Within PET-OMat-S (machine-learned potential), BaSr3Ni2H8 (Amm2, orthorhombic) is found to have a polycrystalline shear modulus in the Voigt-Reuss-Hill approximation of 19.59 GPa, a Young's modulus E in the Hill approximation of 48.95 GPa, a max. Γ phonon freq. (computed cell) of 1737 1/cm, an E_mix (ref. Sr2NiH4 and Ba2NiH4, both I4/mmm) of 8.468 meV per atom, a ν (Hill average) of 0.249 and a longitudinal wave velocity of the polycrystalline aggregate of 3.799 km/s.
Within Stillinger-Weber (force field), CdHg3Se2S2 (Cmm2, orthorhombic) is found to have a polycrystalline shear modulus in the Voigt-Reuss-Hill approximation of 24.56 GPa, a Young's modulus E in the Hill approximation of 64.68 GPa, a max. Γ phonon freq. (computed cell) of 346.5 1/cm, an E_mix (ref. CdHg3Se4 and CdHg3S4, both P-43m) of 3.939 meV per atom, a ν (Hill average) of 0.317 and a longitudinal wave velocity of the polycrystalline aggregate of 3.532 km/s.
Within PET-OMAD-S (machine-learned potential), V2AuS4 (Imm2, orthorhombic) is found to have a polycrystalline shear modulus in the Voigt-Reuss-Hill approximation of 31.91 GPa, a Young's modulus E in the Hill approximation of 83.84 GPa, a ν (Hill average) of 0.314, a longitudinal wave velocity of the polycrystalline aggregate of 4.587 km/s, an isotropic aggregate V_S of 2.389 km/s and a θ_D^el of 303.0 K.
In9GaSnPb (Pmm2) was studied in PET-OMAD-S (machine-learned potential) (remark: doubtful: it relaxed to a cell whose proportions differ from the given one's by over 8%), where its polycrystalline shear modulus in the Voigt-Reuss-Hill approximation equals 5.14 GPa, its Young's modulus E in the Hill approximation equals 14.83 GPa, its max. Γ phonon freq. (computed cell) equals 111.5 1/cm, its E_mix (ref. In9GaSn2 and In9GaPb2, both Pmmm) equals 0.093 meV per atom, its ν (Hill average) equals 0.442 and its longitudinal wave velocity of the polycrystalline aggregate equals 2.523 km/s.
Within EAM (force field), CoNiCu2 (P3m1, trigonal) is found to have a polycrystalline shear modulus in the Voigt-Reuss-Hill approximation of 60.45 GPa, a Young's modulus E in the Hill approximation of 158.8 GPa, a C11 of 244.8 GPa, a C12 of 120.5 GPa, a C13 of 71.72 GPa and a C33 of 263.1 GPa.
LuPO4 (P4/nbm, tetragonal) was studied in PBEsol, where its polycrystalline shear modulus in the Voigt-Reuss-Hill approximation equals 92.23 GPa, its Young's modulus E in the Hill approximation equals 235.1 GPa, its C11 equals 242.8 GPa, its C12 equals 136.1 GPa, its C13 equals 122.6 GPa and its C33 equals 321.5 GPa. Experimentally, LuPO4 (I41/amd) has a shear modulus of 73.3 GPa (Hill average of elastic constants measured by Brillouin scattering) and a Young's modulus of 192.1 GPa (Hill average of elastic constants measured by Brillouin scattering).
MgNbCo2 (P4/mmm, tetragonal) was studied in SevenNet-l3i5 (machine-learned potential), where its polycrystalline shear modulus in the Voigt-Reuss-Hill approximation equals 22.38 GPa, its Young's modulus E in the Hill approximation equals 63.02 GPa, its C11 equals 156.8 GPa, its C12 equals 154.7 GPa, its C13 equals 76.52 GPa and its C33 equals 133.0 GPa.
Cs2GeBr4ClI (I4mm, tetragonal) was studied in PET-OMat-S (machine-learned potential), where its polycrystalline shear modulus in the Voigt-Reuss-Hill approximation equals 3.59 GPa, its Young's modulus E in the Hill approximation equals 9.24 GPa, its C11 equals 13.09 GPa, its C12 equals 3.40 GPa, its C13 equals 5.54 GPa and its C33 equals 10.56 GPa.
Within PET-MAD-S 1.6 (machine-learned potential), Sr2Pd2Si3Ge3 (C2, monoclinic) is found to have a polycrystalline shear modulus in the Voigt-Reuss-Hill approximation of 35.91 GPa, a Young's modulus E in the Hill approximation of 93.74 GPa, a max. Γ phonon freq. (computed cell) of 320.6 1/cm, an E_mix (ref. SrPdSi3 and SrPdGe3, both I4mm) of 5.508 meV per atom, a ν (Hill average) of 0.305 and a longitudinal wave velocity of the polycrystalline aggregate of 4.675 km/s.
Within PET-MAD-S 1.6+D3(BJ) (machine-learned potential), Zn4Te3Se (R-3m, rhombohedral) is found to have a polycrystalline shear modulus in the Voigt-Reuss-Hill approximation of 16.51 GPa, a Young's modulus E in the Hill approximation of 41.39 GPa, a C11 of 82.22 GPa, a C12 of 26.77 GPa, a C13 of 9.04 GPa and a C33 of 31.97 GPa.
Within SevenNet-0 (machine-learned potential), Ag4CuIn3 (P3m1, trigonal) is found to have a polycrystalline shear modulus in the Voigt-Reuss-Hill approximation of 7.36 GPa, a Young's modulus E in the Hill approximation of 21.21 GPa, a C11 of 58.86 GPa, a C12 of 53.00 GPa, a C13 of 57.60 GPa and a C33 of 103.8 GPa.
Within PET-OMat-S (machine-learned potential), Au5Sn4 (I4/m, tetragonal) is found to have a polycrystalline shear modulus in the Voigt-Reuss-Hill approximation of 9.99 GPa, a Young's modulus E in the Hill approximation of 28.34 GPa, a C11 of 64.91 GPa, a C12 of 54.99 GPa, a C13 of 53.10 GPa and a C33 of 69.60 GPa.
Within MACE-MPA-0 (machine-learned potential), Mg6Pt8ZnCd (Cmmm) is found to have a polycrystalline shear modulus in the Voigt-Reuss-Hill approximation of 58.29 GPa, a Young's modulus E in the Hill approximation of 152.4 GPa, a max. Γ phonon freq. (computed cell) of 318.9 1/cm, an E_mix (ref. Mg3Pt4Zn and Mg3Pt4Cd, both I4/mmm) of 4.825 meV per atom, a ν (Hill average) of 0.307 and a longitudinal wave velocity of the polycrystalline aggregate of 4.128 km/s.
Ca2GeS4 (Fddd, orthorhombic) was studied in MACE-MPA-0 (machine-learned potential), where its polycrystalline shear modulus in the Voigt-Reuss-Hill approximation equals 17.74 GPa, its Young's modulus E in the Hill approximation equals 46.75 GPa, its ν (Hill average) equals 0.318, its longitudinal wave velocity of the polycrystalline aggregate equals 5.029 km/s, its isotropic aggregate V_S equals 2.601 km/s and its θ_D^el equals 294.8 K.
Within MACE-MPA-0 (machine-learned potential), NaLiTiTeO6 (R3, rhombohedral) is found to have a polycrystalline shear modulus in the Voigt-Reuss-Hill approximation of 31.25 GPa, a Young's modulus E in the Hill approximation of 77.07 GPa, a C11 of 189.5 GPa, a C12 of 74.44 GPa, a C13 of 5.69 GPa and a C33 of 37.22 GPa.
Within PET-OMat-S (machine-learned potential), Zr4SiC2P (P-6m2, hexagonal) is found to have a polycrystalline shear modulus in the Voigt-Reuss-Hill approximation of 94.43 GPa, a Young's modulus E in the Hill approximation of 235.7 GPa, a C11 of 255.5 GPa, a C12 of 93.59 GPa, a C13 of 106.3 GPa and a C33 of 280.9 GPa.
SrCaAu2Sn2 (P-3m1) was studied in PET-OMat-S (machine-learned potential), where its polycrystalline shear modulus in the Voigt-Reuss-Hill approximation equals 27.61 GPa, its Young's modulus E in the Hill approximation equals 69.60 GPa, its C11 equals 114.7 GPa, its C12 equals 43.02 GPa, its C13 equals 23.13 GPa and its C33 equals 59.05 GPa.
Within MACE-MPA-0 (machine-learned potential), Ni9Hf4Ti5 (P31m, trigonal) is found to have a polycrystalline shear modulus in the Voigt-Reuss-Hill approximation of 29.59 GPa, a Young's modulus E in the Hill approximation of 82.63 GPa, a C11 of 170.6 GPa, a C12 of 117.5 GPa, a C13 of 112.3 GPa and a C33 of 171.4 GPa.
Within SevenNet-0 (machine-learned potential), YScTa2O8 (P2, monoclinic) is found to have a polycrystalline shear modulus in the Voigt-Reuss-Hill approximation of 53.90 GPa, a Young's modulus E in the Hill approximation of 143.8 GPa, a max. Γ phonon freq. (computed cell) of 784.6 1/cm, an E_mix (ref. YTaO4 and ScTaO4, both P2/c) of 12.40 meV per atom, a ν (Hill average) of 0.334 and a longitudinal wave velocity of the polycrystalline aggregate of 5.621 km/s.
Within PBEsol, Sn6SiO8 (F-43m) is found to have a polycrystalline shear modulus in the Voigt-Reuss-Hill approximation of 21.33 GPa, a Young's modulus E in the Hill approximation of 54.89 GPa, a C11 of 61.71 GPa and a C12 of 33.42 GPa.
Within PET-MAD-S 1.6 (machine-learned potential), Hf2ZrN (Pnna, orthorhombic) is found to have a polycrystalline shear modulus in the Voigt-Reuss-Hill approximation of 80.04 GPa, a Young's modulus E in the Hill approximation of 198.8 GPa, a ν (Hill average) of 0.242, a longitudinal wave velocity of the polycrystalline aggregate of 4.636 km/s, an isotropic aggregate V_S of 2.705 km/s and a θ_D^el of 343.8 K.
Zn2HfO4 (C2/m, monoclinic) was studied in MACE-MPA-0 (machine-learned potential), where its polycrystalline shear modulus in the Voigt-Reuss-Hill approximation equals 41.58 GPa, its Young's modulus E in the Hill approximation equals 112.1 GPa, its ν (Hill average) equals 0.348, its longitudinal wave velocity of the polycrystalline aggregate equals 5.154 km/s, its isotropic aggregate V_S equals 2.488 km/s and its θ_D^el equals 352.4 K.
CuIn2PSe2 (I-4m2, tetragonal) was studied in PBEsol, where its polycrystalline shear modulus in the Voigt-Reuss-Hill approximation equals 25.21 GPa, its Young's modulus E in the Hill approximation equals 66.87 GPa, its C11 equals 106.1 GPa, its C12 equals 34.10 GPa, its C13 equals 53.39 GPa and its C33 equals 83.45 GPa.
Cd4OSe2S (Pc) was studied in SevenNet-l3i5+D3(BJ) (machine-learned potential), where its polycrystalline shear modulus in the Voigt-Reuss-Hill approximation equals 12.49 GPa, its Young's modulus E in the Hill approximation equals 35.09 GPa, its max. Γ phonon freq. (computed cell) equals 373.7 1/cm, its E_mix (ref. Cd4OS3 and Cd4OSe3, both Pmn21) equals -1.074 meV per atom, its ν (Hill average) equals 0.404 and its longitudinal wave velocity of the polycrystalline aggregate equals 3.722 km/s.